At the DFT (r2SCAN) level, intermetallic SrAu2In (R-3m, No. 166) shows a volume of 25.3 Å³ per atom. According to DD-r2SCANH, wurtz-stannite Cu2CdSiS4 (pressurized to 2.5 GPa) has a calculated band gap of 2.65 eV. In experiments on Cu2CdSiS4 (orthorhombic, Pmn21) at ambient pressure, the band gap is 2.45 eV. At the DFT-PBEsol level, molybdenum mononitride (P6_3/mmc, No. 194) (pressurized to 1.5 GPa) shows a phonon-limited resistivity at 300 K of 14.6 μΩ cm. At the mBEEF level, the beryllium copper gallium telluride BeCuGaTe3 (Cm, No. 8) shows a calculated band gap of 0.60 eV. At the DFT (r2SCAN) level, cesium hexachloroantimonate (R-3, No. 148) shows an electron effective mass of 1.18 electron masses. According to HSEsol, ZrPtNiZn (I-4m2) has a volume of 15.0 Å³ per atom. According to hybrid DFT (HSE06), the strontium zinc silicide Sr2ZnSi (Amm2, No. 38) has a bulk modulus of 33 GPa. According to hybrid DFT (HSE06), SrPd2Ga (R-3m) has a calculated band gap of 0.00 eV. At the DFT-PBEsol level, VRh (Cmmm) (+3% biaxial strain in the (100) plane) shows a volume of 13.5 Å³ per atom. In experiments on unstrained VRh (P4/mmm), the volume is 13.58 Å³/atom (diffraction). According to BEEF-vdW, InGa3P3Sb (Pm, No. 6) has a volume of 24.7 Å³ per atom. At the DFT (r2SCAN) level, rock-salt magnesium selenide shows a volume of 20.4 Å³ per atom. According to DFT (r2SCAN), chalcopyrite MgSiAs2 (I-42d) has a calculated smallest direct gap of 1.523 eV. When it is measured, the band gap is 1.83 eV. At the MS2 level, the aluminum zirconium oxide Al2ZrO5 (Cmcm, No. 63) (+0.5% biaxial strain parallel to (001)) shows a calculated band gap of 5.17 eV. According to DFT (LDA), the nickel aluminum silicide Ni2AlSi (Fm-3m, No. 225) (using the Ru2AlSi cell parameters) has a calculated band gap of 0.00 eV. At the DFT (r2SCAN) level, Al4N3P (P3m1) (at 3 GPa) shows a lowest optical phonon at the zone centre (negative if imaginary) of 109.3 cm⁻¹. According to rVV10, copper diselenite (C2/c, No. 15) (remark: not the ground state; doubtful: the cells may be in different spin or electronic states, so their differences needn't come from the stated change) has a highest zone-centre vibration of the computed cell of 777.0 cm⁻¹.